| crystal | space group | case | method | remark | result | experiment |
|---|---|---|---|---|---|---|
| MoCu₂Ni | P4/mmm, No. 123 | - | DFT-LDA | - | density of states within about 0.2 eV of the Fermi energy 1.526 states/eV per atom; average vF 2.415 10⁵ m/s | - |
| PtNiCoAl₃ | P4mm, No. 99 | - | HSE06 hybrid DFT | - | density of states within about 0.2 eV of the Fermi energy 0.269 states/eV per atom | - |
| LaRu₃B₂ | P6/mmm, No. 191 | - | HSE06 hybrid DFT | - | density of states within about 0.2 eV of the Fermi energy 0.511 states/eV per atom | - |
| Pt₅Pd | Cmmm, No. 65 | under +3% shear between [001] and [100] | r2SCAN meta-GGA | - | density of states within about 0.2 eV of the Fermi energy 1.684 states/eV per atom; total energy per atom referenced to zero strain 2.886 meV/atom; τ 2.104 GPa | - |
| AgSn2 | Fm-3m | +1.6% biaxial strain in the (111) plane | HSEsol | - | density of states within about 0.2 eV of the Fermi energy 0.445 states/eV per atom; average vF 11.19 10⁵ m/s; mean in-plane stress (negative in compression) -0.030 GPa | - |
| Ta2VCo2Mo | C2/m | - | HSE06 hybrid DFT | - | density of states within about 0.2 eV of the Fermi energy 0.708 states/eV per atom; G_VRH 103.2 GPa; E_Hill 272.3 GPa; Poisson's ratio (Voigt–Reuss–Hill average) 0.320; longitudinal wave velocity of the polycrystalline aggregate 5.604 km/s; polycrystalline transverse sound velocity 2.884 km/s | - |
| Ag₂SnSTe₂ | P3m1, No. 156 | - | r2SCAN meta-GGA | - | density of states within about 0.2 eV of the Fermi energy 0.597 states/eV per atom | - |
| Ag₂CdGeS₂Te₂ | Fmm2, No. 42 | - | DFT-LDA | - | density of states within about 0.2 eV of the Fermi energy 0.085 states/eV per atom | - |
| HfZrCoNi | Amm2, No. 38 | - | GGA-PBEsol | - | density of states within about 0.2 eV of the Fermi energy 0.790 states/eV per atom; average vF 3.054 10⁵ m/s; G_VRH 38.82 GPa; E_Hill 107.8 GPa; Poisson's ratio (Voigt–Reuss–Hill average) 0.389; longitudinal wave velocity of the polycrystalline aggregate 4.561 km/s | - |
| B19 TiPd | Pmma | - | optB88-vdW | - | density of states within about 0.2 eV of the Fermi energy 1.246 states/eV per atom; average vF 2.863 10⁵ m/s | - |
| Ti3RuCN3 | Pmm2 | - | r2SCAN meta-GGA | - | density of states within about 0.2 eV of the Fermi energy 0.288 states/eV per atom | - |
| Ti₂TaZn | P4/mmm, No. 123 | - | optB88-vdW | - | density of states within about 0.2 eV of the Fermi energy 1.314 states/eV per atom; average vF 2.910 10⁵ m/s | - |
| AuInSb | R3̄m, No. 166 | - | HSE06 hybrid DFT | - | density of states within about 0.2 eV of the Fermi energy 0.341 states/eV per atom | - |
| La₂FeZnO₆ | R3̄, No. 148 | - | DFT-LDA | - | density of states within about 0.2 eV of the Fermi energy 0.590 states/eV per atom; spin polarisation near the Fermi level -99.99 %; maximum site-projected spin moment 1.662 μB | - |
| L12 Ag₃In | - | +1% axial strain in the [111] direction | BEEF-vdW | - | density of states within about 0.2 eV of the Fermi energy 0.324 states/eV per atom; average vF 11.74 10⁵ m/s | - |
| HfNbV₄ | F4̄3m, No. 216 | - | GGA-PBEsol | - | density of states within about 0.2 eV of the Fermi energy 1.773 states/eV per atom; G_VRH 16.30 GPa; E_Hill 47.44 GPa; stiffness matrix element C11 197.1 GPa; stiffness matrix element C12 167.8 GPa; stiffness matrix element C44 17.48 GPa | - |
| Cu₃Sn | I4/mmm, No. 139 | - | HSEsol | - | density of states within about 0.2 eV of the Fermi energy 0.175 states/eV per atom; average vF 11.77 10⁵ m/s | - |
| ZrMoS₄ | Cm, No. 8 | - | optB86b-vdW | - | density of states within about 0.2 eV of the Fermi energy 0.591 states/eV per atom | - |
| SnAgIn | P4/nmm, No. 129 | - | GGA-PBEsol | - | density of states within about 0.2 eV of the Fermi energy 0.352 states/eV per atom; isotropically averaged Drude plasma energy 7.014 eV; Drude ħω_p (ab-plane component) 7.750 eV; c-axis Drude plasma frequency 5.239 eV; orientation-averaged ρλ product 11.91 10⁻¹⁶ Ω m²; bulk resistivity × MFP, basal plane 9.820 10⁻¹⁶ Ω m² | - |
| SnWSSe₃ | P3m1, No. 156 | - | SCAN | - | density of states within about 0.2 eV of the Fermi energy 0.104 states/eV per atom | - |
| V₃HfCN₃ | I4mm, No. 107 | - | GGA-PBEsol | - | density of states within about 0.2 eV of the Fermi energy 0.761 states/eV per atom; G_VRH 163.4 GPa; E_Hill 415.8 GPa; stiffness matrix element C11 651.3 GPa; stiffness matrix element C12 129.5 GPa; stiffness matrix element C13 166.2 GPa | - |
| V₂Al | Cmcm, No. 63 | under 3 GPa | HSE06 hybrid DFT | - | density of states within about 0.2 eV of the Fermi energy 0.544 states/eV per atom | - |
| rutile molybdenum(IV) oxide | - | under +2.4% shear between [110] and [001] | r2SCAN meta-GGA | - | density of states within about 0.2 eV of the Fermi energy 0.209 states/eV per atom; spin polarisation near the Fermi level 100 %; maximum site-projected spin moment 1.367 μB; total energy per atom referenced to zero strain 2.144 meV/atom; τ 2.508 GPa | - |
| TiAlC₂ | P3m1, No. 156 | same cell size and shape as WAlC₂ | GGA-PBEsol | doubtful: two programs disagree under PBEsol | density of states within about 0.2 eV of the Fermi energy 0.898 states/eV per atom; maximum site-projected spin moment 0.321 μB; isotropically averaged Drude plasma energy 2.727 eV; Drude ħω_p (ab-plane component) 2.661 eV; c-axis Drude plasma frequency 2.855 eV; orientation-averaged ρλ product 13.72 10⁻¹⁶ Ω m² | - |
| ordered Mo₀.₂₅W₀.₇₅ | P4/mmm, No. 123 | - | AM05+SOC | - | density of states within about 0.2 eV of the Fermi energy 0.458 states/eV per atom; average vF 5.429 10⁵ m/s | - |
| NaIr₂ | Fd3̄m, No. 227 | same cell size and shape as NaPt₂ | WC | - | density of states within about 0.2 eV of the Fermi energy 1.904 states/eV per atom | - |
| Zr₂N₂Te | P6₃/mmc, No. 194 | under 15 GPa | GGA-PBEsol | - | density of states within about 0.2 eV of the Fermi energy 0.091 states/eV per atom | - |
| Cu₃Al | I4/mmm, No. 139 | - | LDA (VWN) | - | density of states within about 0.2 eV of the Fermi energy 0.312 states/eV per atom; average vF 9.658 10⁵ m/s | - |
| Ag₄SnSb | C2/m, No. 12 | - | r2SCAN meta-GGA | doubtful: the cells may differ in a second way, such as a distortion that only some of them made, so their differences needn't come from the stated change | density of states within about 0.2 eV of the Fermi energy 0.253 states/eV per atom; isotropically averaged Drude plasma energy 5.524 eV; orientation-averaged ρλ product 16.38 10⁻¹⁶ Ω m² | - |
| ZrAuSn₂ | P4/mmm, No. 123 | - | HSE06 hybrid DFT | - | density of states within about 0.2 eV of the Fermi energy 0.356 states/eV per atom; average vF 7.549 10⁵ m/s | - |
| bcc wolfram | - | +2.25% axial strain along [110] at fixed cross-section | MS2 | - | density of states within about 0.2 eV of the Fermi energy 0.454 states/eV per atom; average vF 7.990 10⁵ m/s; isotropically averaged Drude plasma energy 7.369 eV; orientation-averaged ρλ product 8.725 10⁻¹⁶ Ω m² | W (Im-3m): product of resistivity and mean free path = 10.1 10⁻¹⁶ Ω m² (film, by Fuchs' model, Fuchs-Sondheimer fit of resistivity against thickness); unstrained W (Im-3m): plasma energy = 6.2 eV (295 K, Drude fit) |
| NbV₂In₃ | C2/m, No. 12 | - | r2SCAN meta-GGA | - | density of states within about 0.2 eV of the Fermi energy 0.769 states/eV per atom | - |